orthorhombic Co3Mn (Pmmn)
functional: r²SCAN
absorption of a small sphere in water (400 to 700 nm): 13 μm²/μm³
absorption of a small sphere in water (700 to 1350 nm): 4.6 μm²/μm³

triclinic V7Sb3O24 (P1)
functional: r²SCAN+U
hole mass (at 13° from [1−10]): 27 m_e
hole mass (at 7° from [110]): 35 m_e

monoclinic C8H14N4O4S2Zn (C2/c)
functional: r²SCAN+rVV10
formation energy: -0.42 eV per atom

tetragonal AuCuK2I6 (I4/mmm)
functional: r²SCAN+rVV10
quadrupole coupling size (Cu): 28.8 MHz
highest NQR line (Cu): 14.4 MHz

monoclinic In2(C2O4)3·6H2O (P2_1/c)
functional: r²SCAN+rVV10
mean Bader basin volume (In): 11.4 Å³
mean Bader basin volume (H): 1.7 Å³
mean Bader basin volume (C): 4.7 Å³
mean Bader basin volume (O): 15.7 Å³

orthorhombic CuCaCsF6 (Imma)
functional: r²SCAN
distance to the next valence band of its spin: 0.38 eV

Ta3GaC (Cmcm)
functional: r²SCAN
field gradient Vzz (Ga): -3.56 ×10²¹ V/m²
field gradient's asymmetry (Ga): 0.96
quadrupole coupling size (Ga): 14.7 MHz
highest NQR line (Ga): 8.41 MHz
field gradient Vzz (C): -0.74 ×10²¹ V/m²
field gradient's asymmetry (C): 0.68

LaSc2Fe9 (R-3m)
functional: r²SCAN
mean Bader charge (La): 1.22 e
mean Bader charge (Sc): 1.44 e
mean Bader charge (Fe): -0.46 e

monoclinic WNbO5 (C2/c)
functional: HSE06
calculated band gap: 1.05 eV

trigonal HfInCsF6 (P312)
functional: r²SCAN
nearest neighbours (Hf–F): 2.01 Å
nearest neighbours (In–F): 2.72 Å
nearest neighbours (Cs–F): 3.04 Å

CoPd (R-3m)
functional: r²SCAN
field gradient Vzz (Co): 1.01 ×10²¹ V/m²
field gradient's asymmetry (Co): 0.00
quadrupole coupling size (Co): 10.3 MHz
highest NQR line (Co): 2.21 MHz
field gradient Vzz (Pd): 4.31 ×10²¹ V/m²
field gradient's asymmetry (Pd): 0.00

delafossite CrAgO2
functional: r²SCAN+U
electrons per atom (filled shells, Ag 4d): 9.7
band centre from the valence band top (filled shells, Ag 4d): -3.49 eV
electrons per atom (filled shells, Cr 3d): 4.1
band centre from the valence band top (filled shells, Cr 3d): -2.30 eV
electrons per atom (filled shells, O 2p): 5.0
band centre from the valence band top (filled shells, O 2p): -3.93 eV

monoclinic GaMnMg (P2_1/m)
functional: r²SCAN
volume: 17.2 Å³ per atom

triclinic C4H9NaO7 (P-1)
functional: r²SCAN+rVV10
electron effective mass: 4.00 electron masses

Nb2SeS3 (P3m1)
functional: r²SCAN+rVV10
states at the Fermi level: 0.44 per eV per atom

XA-type AlNiFe2
functional: r²SCAN
log moment slope with log volume: 0.57
hydrostatic bulk modulus: 181 GPa

β-ReCl4 (P2/c)
functional: r²SCAN+rVV10
field gradient Vzz (Re): 14.0 ×10²¹ V/m²
field gradient's asymmetry (Re): 0.44
quadrupole coupling size (Re): 658 MHz
highest NQR line (Re): 191 MHz

C4H10CuN12 (P21/c)
functional: r²SCAN+rVV10
electron mass (at 21° from [101]): 8.6 m_e
electron mass (along b): 17 m_e

triclinic TaFrSiS5 (P-1)
functional: r²SCAN+rVV10 shifted to the HSE06 gap
refractive index at long wavelengths: 2.56
electronic permittivity: 6.55
refractive index at 589 nm: 3.06
birefringence at long wavelengths: 0.596
birefringence at 589 nm: 1.194
onset of direct absorption at 1 per μm: 1.76 eV

Fe3Se4 (C2/m)
functional: HSE06
calculated band gap: 0.00 eV
experimental value: band gap 0 eV (metallic, no gap)

monoclinic PtLa4Se2S (P2/m)
functional: r²SCAN+rVV10
shear modulus: 32.6 GPa
Young's modulus: 85.2 GPa
Poisson ratio: 0.31
density: 7.09 g/cm³
hydrostatic bulk modulus: 72.5 GPa
universal anisotropy index: 0.60

rhombohedral BaRuB2O6 (R-3)
functional: r²SCAN
electrons per atom (filled shells, O 2p): 4.9
band centre from the valence band top (filled shells, O 2p): -4.74 eV

orthorhombic BiCaBaSbO6 (P222)
functional: r²SCAN
energy above hull: 66 meV/atom
cohesive energy: 4.80 eV/atom
density: 6.75 g/cm³
formation energy with spin-orbit coupling: -2.150 eV/atom

monoclinic Al4InAgSe8 (C2)
functional: r²SCAN+rVV10
calculated least direct gap slope with log volume: -1.91 eV
hydrostatic bulk modulus: 41.1 GPa